DFT results

With r2SCAN+U, we obtain for MnMoF5 (P1) a largest atomic moment of 4.11 μB, a magnetisation of 0.00 T and a lead of parallel spins over the best other order of -18.3 meV per magnetic atom.
With r²SCAN, we obtain for Ca5CAs2 (P2_12_12_1) a largest atomic moment of 0.49 μB, a magnetisation of 0.00 T and a lead of parallel spins over the best other order of -11 meV per magnetic atom.
Calculations on vanadium trioxide (C2/c) with r2SCANh yield a largest atomic moment of 1.45 μB, a magnetisation of 0.00 T and a lead of parallel spins over the best other order of -29 meV per magnetic atom. In the lab, V2O3 (C2/c) shows an ordered moment of 1.25 μB (monoclinic, for V, antiferromagnetic phase).
With r2SCAN+U, we obtain for Mn2MoTc2F15 (Cc) a largest atomic moment of 4.12 μB, a magnetisation of 0.00 T and a lead of parallel spins over the best other order of -43 meV per magnetic atom.
Calculations on Cs3ReF8 (I4/mmm) with r²SCAN (remark: the magnetic order is undecided) yield a largest atomic moment of 1.09 μB, a magnetisation of 0.09 T and a lead of parallel spins over the best other order of 0.0 meV per magnetic atom.
With r²SCAN, we obtain for Cr3CoB2 (Fmm2) (remark: the magnetic order is undecided) a largest atomic moment of 0.74 μB, a magnetisation of 0.00 T, a size of the spin polarisation at Fermi level of 0.00 % and a lead of parallel spins over the best other order of -2 meV per magnetic atom.
Calculations on FeScSe3 (C2/m) with r2SCAN+rVV10 yield a largest atomic moment of 3.49 μB, a magnetisation of 0.00 T and a lead of parallel spins over the best other order of -278 meV per magnetic atom.
Calculations on Cu2Sc2O5 (P2_1/m) with r2SCAN+U yield a largest atomic moment of 0.62 μB, a magnetisation of 0.00 T and a lead of parallel spins over the best other order of -30 meV per magnetic atom.
Calculations on Mn2GeTaSe6 (P312) with r2SCAN+rVV10 (remark: the magnetic order is undecided) yield a largest atomic moment of 4.41 μB, a magnetisation of 0.04 T, a size of the spin polarisation at Fermi level of 19 % and a lead of parallel spins over the best other order of -77 meV per magnetic atom.
With r2SCAN+rVV10, we obtain for Ni2HfZrS6 (P3m1) a largest atomic moment of 1.20 μB, a magnetisation of 0.01 T and a size of the spin polarisation at Fermi level of 56 %.
With r2SCAN+U, we obtain for LiCu3O4 (C2/m) a largest atomic moment of 0.65 μB, a magnetisation of 0.00 T and a lead of parallel spins over the best other order of -145 meV per magnetic atom.
Calculations on ferric fluoride (P6_3/mmc) with r2SCAN+U yield a largest atomic moment of 4.06 μB, a magnetisation of 0.00 T and a lead of parallel spins over the best other order of -182 meV per magnetic atom. In experiments on FeF3 (Fd-3m), the ordered moment is 3.32 μB (for Fe, by neutron scattering). In experiments on FeF3 (R-3c), the saturation magnetisation is 0.004 T (300 K).